{"formula": "Au2CdMnCl6 (gold cadmium manganese chloride)", "sg": "No. 146", "xc": "PBE", "largest spin moment on one atom [μB]": 4.303}
{"formula": "KMn2F6 (potassium manganese fluoride)", "sg": "No. 74", "xc": "r2SCAN", "largest spin moment on one atom [μB]": 4.470}
{"formula": "antifluorite K2ReBr6", "case": "+1.2% biaxial strain in the (001) plane", "xc": "PBEsol", "remark": "not the ground state", "largest spin moment on one atom [μB]": 2.303}
{"formula": "Sr2MnO3", "sg": "C2/c", "xc": "r2SCAN", "largest spin moment on one atom [μB]": 4.210}
{"formula": "Tl3CeF6 (thallium cerium fluoride)", "sg": "No. 225", "case": "at 1.5 GPa", "xc": "HSE06", "largest spin moment on one atom [μB]": 0.902}
{"formula": "CsKMn2F8 (cesium potassium manganese fluoride)", "sg": "No. 85", "xc": "r2SCAN", "largest spin moment on one atom [μB]": 3.780}
{"formula": "Mn3SnC (manganese tin carbide)", "sg": "No. 166", "expt.": "Mn3SnC (Pm-3m): ordered moment 2.3 μB (for Mn, give or take 0.1, the larger of two different Mn moments, at 6 K, by neutron diffraction, on a powder)", "xc": "HSEsol", "largest spin moment on one atom [μB]": 3.058}
{"formula": "LiCoCrF6 (lithium cobalt chromium fluoride)", "sg": "No. 163", "xc": "PBE+U", "largest spin moment on one atom [μB]": 2.940}
{"formula": "Rb2VW5O18", "sg": "Cmmm", "xc": "PBE+U", "largest spin moment on one atom [μB]": 0.960}
{"formula": "Fe2OSe", "sg": "No. 65", "case": "+2% biaxial strain in the (001) plane", "xc": "HSE06", "largest spin moment on one atom [μB]": 3.183}
{"formula": "KBe3NiF9 (potassium beryllium nickel fluoride)", "sg": "No. 188", "xc": "PBE+U", "largest spin moment on one atom [μB]": 1.860}
{"formula": "wolframite-type NiWO4", "case": "spins ferromagnetic", "expt.": "NiWO4 (P2/c): ordered moment 2.25 μB (for Ni, by neutron diffraction, on a single crystal)", "xc": "BLYP", "largest spin moment on one atom [μB]": 1.536}
{"formula": "TlVW2O8 (thallium vanadium tungsten oxide)", "sg": "No. 74", "xc": "r2SCAN", "largest spin moment on one atom [μB]": 1.780}
{"formula": "SbVO4", "sg": "Cmmm", "case": "on the lattice of SbNbO4", "xc": "PBEsol", "remark": "doubtful", "largest spin moment on one atom [μB]": 1.058}
{"formula": "PtFeF4 (platinum iron fluoride)", "sg": "No. 140", "xc": "r2SCAN", "largest spin moment on one atom [μB]": 3.730}
{"formula": "GdNi9Ge4", "sg": "I4/mcm", "xc": "PBE+U", "largest spin moment on one atom [μB]": 6.910}
{"formula": "pyrophanite (MnTiO3)", "sg": "No. 148", "expt.": "ordered moment 4.529 μB (for Mn, 5 K, neutron powder diffraction)", "xc": "r2SCAN", "largest spin moment on one atom [μB]": 4.435}
{"formula": "KAlCrO4 (potassium aluminum chromium oxide)", "sg": "No. 44", "xc": "r2SCAN", "largest spin moment on one atom [μB]": 1.880}
{"formula": "NiPt6Ge (nickel platinum germanide)", "sg": "No. 123", "xc": "PBEsol", "remark": "doubtful", "largest spin moment on one atom [μB]": 0.676}
{"formula": "MgVPCl", "sg": "No. 123", "case": "-2.25% biaxial strain in the (001) plane", "xc": "LDA (VWN)", "largest spin moment on one atom [μB]": 2.380}
{"formula": "Cu2MnF4 (copper manganese fluoride)", "sg": "No. 91", "xc": "r2SCAN", "largest spin moment on one atom [μB]": 4.600}
{"formula": "Y2Fe17B3 (yttrium iron boride)", "sg": "No. 166", "xc": "PBE", "largest spin moment on one atom [μB]": 2.630}
{"formula": "FeLa2BiO6", "sg": "R-3", "case": "+1.6% uniaxial strain along [1-100]", "xc": "PBE+U", "largest spin moment on one atom [μB]": 4.335}
{"formula": "Ca5Fe17Ge8", "sg": "Amm2", "xc": "PBE", "largest spin moment on one atom [μB]": 2.350}